RbTl2Br3 [Immm, #71]
functional: r2SCAN+rVV10
average Bader volume of Rb: 28.7 Å^3
average Bader volume of Tl: 33.7 Å^3
average Bader volume of Br: 42.2 Å^3

K2C4O2S2·2H2O [P2_1/c, #14]
functional: r2SCAN+rVV10
mean net atomic charge of K from Bader analysis: 0.88 e
mean net atomic charge of H from Bader analysis: 0.58 e
mean net atomic charge of C from Bader analysis: 0.27 e
mean net atomic charge of O from Bader analysis: -1.25 e
mean net atomic charge of S from Bader analysis: -0.09 e

Ni2Cu2Ga [C2/m, #12]
functional: r2SCAN
bare conduction-electron plasma energy Ep: 6.55 eV
unscreened plasma energy (minimum over polarisation directions): 6.37 eV
lowest plasmon energy ħω_pl: 14.78 eV
plasmonic FOM (−Re ε/Im ε) at 633 nm: 0.51
solar-weighted absorptance of an optically thick sample: 34 %
daylight transmission at 10 nm thickness: 32 %

Cs2PdPt2S4 [Fmmm]
functional: r2SCAN+rVV10
electron effective mass for density of states calculations: 2.2 m_0
effective density of states at the conduction band edge at 300 K: 8e+19 cm⁻³
energy distance from the lowest conduction band to the next: 0.78 eV
valence-band hole effective mass: 1.6 m_0
density of states effective mass of holes: 1.5 m_0
effective density of states at the valence band edge at 300 K: 4.4e+19 cm⁻³

La5Ga2Sn [I4/mcm, #140]
functional: r2SCAN
maximum ρλ over the transport axes: 53.8 ×10⁻¹⁶ Ω m²
spin polarization of the current: -8 %

KTlAu2Te2 [P-3m1, #164]
functional: r2SCAN+rVV10
N(EF) including spin-orbit coupling: 0.018 per eV per atom

Ca3SeO6 [P2_1/c, #14]
functional: HSE06
calculated smallest direct gap: 5.02 eV
calculated band gap in the presence of spin-orbit coupling: 4.81 eV

Ca2LaAg4 [Immm, #71]
functional: r2SCAN
Ca 3d contribution to N(EF) in states per eV per Ca atom: 0.47
La 5d contribution to N(EF) in states per eV per La atom: 1.36
La 4f contribution to N(EF) in states per eV per La atom: 0.14
Ag 4d contribution to N(EF) in states per eV per Ag atom: 0.032

Sc2Co12P7 [P-6, #174]
functional: r2SCAN
3d orbital population per Sc atom (occupied states): 2.0
centroid of the occupied Sc 3d PDOS (EF = 0): -2.96 eV
3d orbital population per Co atom (occupied states): 7.9
centroid of the occupied Co 3d PDOS (EF = 0): -2.33 eV
3p orbital population per P atom (occupied states): 3.8
centroid of the occupied P 3p PDOS (EF = 0): -5.63 eV

LiB5O7(OH)2 [P2_1/c, #14]
functional: r2SCAN + SOC
Eg (r2SCAN+SOC): 6.78 eV

NiTiO3 [P1, #1]
functional: r2SCAN+U
elastic stiffness C45: -3.1 GPa
elastic stiffness C46: -2.4 GPa
elastic stiffness C56: 4.5 GPa

Mg2GaCrN4 [Pmn2_1, #31]
functional: r2SCAN
2p orbital population per N atom (occupied states): 4.4
occupied N 2p band center relative to the valence band maximum: -3.65 eV

Tm3Mn3Ga2Si [P-62m, #189]
functional: r2SCAN
intraband plasma frequency: 1.80 eV
√⟨v_F²⟩: 2.30 ×10⁵ m/s
electrical resistivity times electron MFP: 39.1 ×10⁻¹⁶ Ω m²
lowest plasma frequency ωp: 0.85 eV
ωp,max: 2.88 eV
figure of merit ρλ along the optimal transport axis: 15.9 ×10⁻¹⁶ Ω m²

Rb2AuAs [Cmcm, #63]
functional: r2SCAN+rVV10
elastic stiffness C11: 49.1 GPa
elastic stiffness C12: 14.1 GPa
elastic stiffness C13: 6.6 GPa
elastic stiffness C22: 46.8 GPa
elastic stiffness C23: 22.5 GPa
elastic stiffness C33: 29.8 GPa

K2Cu2CrTe4 [C2/m, #12]
functional: r2SCAN+rVV10
net spin moment: 0.0 Bohr magnetons per atom

Na2Co(SeO4)2·2H2O [P-1, #2]
functional: r2SCAN+U
slope of Eg versus pressure: -1.8 meV/GPa
calculated bandgap volume deformation potential αV: 0.09 eV
calculated direct band gap deformation potential ∂Eg,dir/∂ln V: 0.18 eV
volume scaling exponent of the magnetic moment: -0.01
hydrostatic bulk modulus: 47.0 GPa

C4H7NO5 [P2_12_12_1, #19]
functional: r2SCAN+rVV10 shifted to the HSE06 gap
optical absorption edge at 1 μm⁻¹ (direct transitions only): 6.27 eV
calculated absorption edge offset above Eg: 0.07 eV
optical absorption edge at 10 μm⁻¹ (direct transitions only): 7.05 eV
absorption coefficient at 589 nm from direct transitions: 0.00 per μm
ideal PCE at 0.5 μm absorber thickness (direct transitions only): 0.0 %

BaYMnTe4 [P2_1/m, #11]
functional: r2SCAN+rVV10
energy separation to the next valence band of the same spin: 0.01 eV

Na2ReO3 [P6_3/mcm, #193]
functional: r2SCAN
calculated smallest direct gap: 2.30 eV
calculated band gap in the presence of spin-orbit coupling: 2.22 eV

MgCd2PuO6 [R3, #146]
functional: r2SCAN shifted to the HSE06 gap
n⊥c (λ = 589 nm): 2.27
nc(589 nm): 2.20

CeBiSe2F2 [R-3m, #166]
functional: r2SCAN shifted to the HSE06 gap
calculated absorption edge offset above Eg: 1.55 eV
optical absorption edge at 10 μm⁻¹ (direct transitions only): 3.96 eV
absorption coefficient at 589 nm from direct transitions: 0.00 per μm
ideal PCE at 0.5 μm absorber thickness (direct transitions only): 1.2 %

Ca3Pd2Ag4 [C2/m, #12]
functional: r2SCAN
DOS(EF): 0.34 per eV per atom

V4Rh3Pt2 [C2/m, #12]
functional: r2SCAN
maximum ρλ over the transport axes: 24.6 ×10⁻¹⁶ Ω m²

Hg3MnO2F6 [P-3m1]
functional: r2SCAN+U+rVV10 shifted to the HSE06 gap
n⊥c (λ = 589 nm): 1.95
nc(589 nm): 1.78

Ca2VN3 [Cmc2_1, #36]
functional: r2SCAN
modulus of rigidity (G): 44.6 GPa
E: 118 GPa
Poisson ratio: 0.32
mass density: 3.19 g/cc
hydrostatic bulk modulus: 107 GPa
universal elastic anisotropy index: 0.85

Ba7Mn(BO3)6 [R-3, #148]
functional: r2SCAN+U
magnetization: 0.075 T

CsRbPdI4 [Pmmm]
functional: r2SCAN+rVV10 shifted to the HSE06 gap
refractive index along the a axis at 589 nm: 1.75
index of refraction along b at a wavelength of 589 nm: 2.23
nc(589 nm): 2.18

PbTa2V2O11 [R-3m]
functional: GW (G₀W₀@r2SCAN)
calculated smallest direct gap: 4.56 eV
Z factor at the valence band edge: 0.74
Z(CBM): 0.77
calculated band gap in the presence of spin-orbit coupling: 4.45 eV
calculated lowest direct energy gap with spin–orbit effects: 4.46 eV
experiment: PbTa2V2O11 (Cm): band gap 2.24 eV (powder, UV-vis diffuse reflectance)

AlTi4N2S [P-6m2, #187]
functional: r2SCAN
Al 3p contribution to N(EF) in states per eV per Al atom: 0.17
Ti 3d contribution to N(EF) in states per eV per Ti atom: 0.94
N 2p contribution to N(EF) in states per eV per N atom: 0.065
S 3p contribution to N(EF) in states per eV per S atom: 0.048

α-Sn2P2O7 [P21/c]
functional: r2SCAN
electron effective mass along a direction 19° from [101]: 0.66 m_0
conduction-band effective mass along b: 1.0 m_0
electron effective mass along a direction 3° from [10−1]: 1.0 m_0

NaW2O2Br6 [Imm2, #44]
functional: r2SCAN+U+rVV10
DOS(EF): 0.098 per eV per atom

CdSiAsP [I2_12_12_1, #24]
functional: r2SCAN
elastic stiffness C11: 114 GPa
elastic stiffness C12: 53.5 GPa
elastic stiffness C13: 60.3 GPa
elastic stiffness C22: 116 GPa
elastic stiffness C23: 60.6 GPa
elastic stiffness C33: 98.3 GPa